First-principles data

Compound, Symmetry, Case, Functional, Remark, ΔE_f [eV atom⁻¹], lab value
Cs4SnTeS3, R3m, -, DFT-r2SCAN, doubtful: it includes the strain energy of another functional's geometry, -1.12, -
bismoclite (bismuthyl chloride), -, -, PBE+D3(BJ), -, -1.40, "formation enthalpy -366.9 kJ/mol (tetragonal, 298 K)"
Au3CuSn4, C2/m, -, DFT-PBE, doubtful: it includes the strain energy of another functional's geometry, -0.14, -
HfSnSe4, I4_1/a, -, DFT-PBE, -, -0.65, -
GeSb2Se2Te2, R3m, -, r2SCAN+rVV10, -, -0.17, -
Sn2GeSi2CN8, Pm, -, DFT-PBE, -, 0.02, -
TiNiSi2, Pmmn, -, DFT (LDA), doubtful: it includes the strain energy of another functional's geometry, -0.59, -
InGa3Al2As6, Cm, -, WC, -, -0.34, -
In8Te3Se3S2, P3m1, -, PBE+D3, doubtful: it includes the strain energy of another functional's geometry, -0.44, -
Sr2ZrSnO6, C2/m, -, DFT-PBE, -, -2.71, -
Janus SnSSe, P3m1, -, PET-MAD-S 1.6+D3(BJ) (machine-learned potential), -, -0.50, -
Sc3SN2, Immm, -, MACE-MPA-0 (machine-learned potential), -, -1.84, -
RuCoAl2, P4/mmm, -, DFT-PBEsol, -, -0.60, -
cassiterite (tin(IV) oxide), -, -, PBE+D3(BJ), -, -1.55, formation enthalpy -138.8 kcal/mol (rutile)
rock-salt titanium(III) nitride, Fm-3m, -, SCAN, doubtful: it includes the strain energy of another functional's geometry, -1.93, "formation enthalpy -337.9 kJ/mol (B1, 298.15 K)"
Au2Cu2InSn, I4mm, -, DFT (LDA), doubtful: it includes the strain energy of another functional's geometry, -0.13, -
ZrSn3O8, Fmm2, -, DFT-r2SCAN, doubtful: it includes the strain energy of another functional's geometry, -1.91, -
hafnium(IV) chloride (HfCl4), P2/c, -, PBE+D3(BJ), -, -1.96, formation enthalpy -991.6 kJ/mol
InGaAlAsSb2, C222, -, DFT-r2SCAN, -, 0.05, -
SnSb2Te4, R-3m, "2D sheet, 1-layer", rVV10, -, -0.11, -
Y2GeSiO7, Cm, -, SevenNet-0 (machine-learned potential), -, -2.95, -
Ga2AlInO6, R3, -, DFT-PBEsol, -, -2.12, -
MoSeTe, Pm, "2D sheet, 1-layer", PBE+D3(BJ), -, -0.36, -
monoclinic KO3Cl, -, -, MACE-MPA-0 (machine-learned potential), -, -0.93, "formation enthalpy -95.1 kcal/mol (single crystal, 298 K)"
Nb3Se5S, Cm, -, PBE+D3(BJ), -, -0.91, -
Y2InGa9N12, P1, -, PET-OMat-S (machine-learned potential), -, -0.56, -
MgZnSe2, P63mc, -, PBE+D3, doubtful: it includes the strain energy of another functional's geometry, -0.96, -
In9Al2GaAs12, Cm, -, DFT-r2SCAN, doubtful: it includes the strain energy of another functional's geometry, -0.41, -
Pb2Cd2Sn2TeSe5, Cm, -, PET-OMat-S (machine-learned potential), -, -0.46, -
ε-titanium(II) hydride, I4/mmm, -, PET-OMAD-S (machine-learned potential), -, -0.60, formation enthalpy -144 kJ/mol (the most negative of five values that differ by 15%)
dizinc stannate (Zn2SnO4), Pbam, -, MS2, doubtful: it includes the strain energy of another functional's geometry, -1.64, -
Mg5Zn3S6SeTe, Cm, -, SevenNet-l3i5+D3(BJ) (machine-learned potential), -, -1.13, -